First-principles data

rev-vdW-DF2 run on monoclinic Br6MnRu (space group C2/m, No. 12) finished: volume = 26 Å³/atom
AM05 run on monoclinic MoRu2 (space group C2/m, No. 12), +2% uniaxial strain along [100] finished: volume = 14 Å³/atom
DFT-HSE06 run on baddeleyite-type titanium dioxide finished: volume = 10 Å³/atom; vs experiment: volume = 8.68 Å³/atom (diffraction)
AM05 run on Mg3Zn3S4Te2 (space group P3m1) finished: volume = 24 Å³/atom
DFT-PBEsol run on cubic AsPtS (space group P213, No. 198) finished: volume = 17 Å³/atom
MACE-MPA-0 (machine-learned potential) run on tetragonal manganese aluminum (MnAl) (space group P4/mmm, No. 123), -0.75% uniaxial strain along [001] finished: volume = 13 Å³/atom
DFT-r2SCAN run on orthorhombic Ag2CdGeSe2Te2 (space group Fmm2, No. 42) finished: volume = 29 Å³/atom
DFT-r2SCAN run on tetragonal Pd6SbY (space group P4/mmm, No. 123), +1.2% uniaxial strain along [001] finished: volume = 17 Å³/atom
PET-OMAD-S (machine-learned potential) run on orthorhombic ordered Ge1.5Si0.5C (space group Imm2, No. 44), at 5 GPa finished: volume = 15 Å³/atom
DFT-PBEsol run on tetragonal Cu2PdSi (space group I-4m2, No. 119) finished: volume = 12 Å³/atom
DFT-PBEsol run on orthorhombic Al4IrNi2Ru (space group Pmm2, No. 25), +1.5% biaxial strain in the (001) plane finished: volume = 13 Å³/atom
DFT-PBEsol run on triclinic ordered Mg0.2Cd0.4Zn0.4O (space group P1, No. 1), -1% biaxial strain in the (001) plane (remark: doubtful: it relaxed to a cell whose proportions differ from the given one's by over 8%) finished: volume = 13 Å³/atom
rev-vdW-DF2 run on SnSe2 (space group R-3m) finished: volume = 27 Å³/atom; vs experiment: SnSe2 (P-3m1): volume = 25.74 Å³/atom (diffraction)
DFT-HSE06 run on Cd3Pb3S2Se4 (space group P3m1) finished: volume = 33 Å³/atom
DFT-HSE06 run on tetragonal Al3Mo2 (space group I4/mmm, No. 139), at 6 GPa finished: volume = 15 Å³/atom
DFT-r2SCAN run on monoclinic Ag2CuNiO4 (space group P2/m, No. 10), +1% biaxial strain in the (001) plane finished: volume = 12 Å³/atom
PET-OMAD-S+D3(BJ) (machine-learned potential) run on α-PbO2-type SnO2 (space group Pbcn) finished: volume = 12 Å³/atom; vs experiment: SnO2 (P42/mnm): volume = 11.91 Å³/atom (diffraction)
DFT-HSE06 run on orthorhombic ordered ZnSe0.25S0.25Te0.5 (space group Fmm2, No. 42) finished: volume = 25 Å³/atom
PET-OMAD-S (machine-learned potential) run on hexagonal In3Rh2Y3Zn (space group P-62m, No. 189) finished: volume = 21 Å³/atom
TPSS run on NbW2Al5 (space group P4/mmm) finished: volume = 15 Å³/atom
DFT-HSE06 run on Mg3HgN2O (space group P4/mmm) finished: volume = 12 Å³/atom
rev-vdW-DF2 run on triclinic tungsten thiotetrabromide (WSBr4) (space group P-1, No. 2) finished: volume = 29 Å³/atom; vs experiment: WSBr4 (P21/c): volume = 29.21 Å³/atom (diffraction)
DFT-HSE06 run on tetragonal BCuHgSe4Zn (space group I-4, No. 82), +1% uniaxial strain along [100] finished: volume = 21 Å³/atom
EAM (force field) run on tetragonal Fe3Ni4W (space group I4/mmm, No. 139), at 4 GPa finished: volume = 11 Å³/atom